r²SCAN+SOC run on CuPt2W [P4/mmm, No. 123], (100) in-plane biaxial strain of +1.5%, no out-of-plane cell relaxation finished: calculated VBM–CBM gap = 0.0 eV
LDA run on ZnSe [Fm-3m], +2% biaxial strain in the (001) plane (remark: without LO-TO splitting) finished: top zone-centre optical mode = 128 cm⁻¹; vs lab value: unstrained ZnSe (zinc blende, F-43m): highest zone-centre phonon 205 cm⁻¹ (powder, 300 K, Raman scattering)
SCAN0 run on GaAl2As3 [P3m1], on the lattice of InAl2As3 finished: calculated VBM–CBM gap = 2.2 eV
optB88-vdW run on KRbBr2F2 [Cmcm, No. 63] finished: directionally averaged hole effective mass (harmonic mean) = 1.877 mₑ, ΔH_mix relative to KBrF (I4/mmm) and RbBrF (I4/mmm) = 5.752 meV/atom
r2SCAN run on LuLaPS [R3m, No. 160] finished: calculated VBM–CBM gap = 0.0 eV
LAK run on Bi2Sn2STe4 [P-3m1, No. 164] finished: CBM effective mass = 0.15 mₑ
PBEsol run on AuCs5Cl4 [I4/mmm, No. 139], lattice parameters set to Cs5AuBr4 values finished: calculated E_g^dir = 2.725 eV
r2SCAN run on RuAlCl6 [R-3m], +1% uniaxial strain along [0001] (remark: not the ground state) finished: max. atomic spin moment m_s = 0.761 Bohr magnetons